Simulation summary

1. zinc-blende AlN: DFT (PBE) ε(0) 9 [experiment: AlN (F-43m): static permittivity = 8.07 (film, from the ellipsometric dielectric function)]
2. ScGaYAlN4 (Pm): DFT (PBEsol) ε(0) 13
3. Al2PAs (R3m): DFT (PBEsol) ε(0) 11
4. Na3LiBrCl3 (R3m): DFT (PBE) ε(0) 4
5. α-CsCl: r2SCAN meta-GGA ε(0) 7 [experiment: static permittivity = 6.95]
6. LiNbO3 (C2/c): DFT (PBEsol) ε(0) 20 [experiment: LiNbO3 (R3c): static permittivity = 28 (single crystal, along polar axis)]
7. half-Heusler TiCoAs: DFT (PBE) (remark: doubtful) ε(0) 30
8. Li2NbBiO6 (R-3): DFT (PBE) ε(0) 45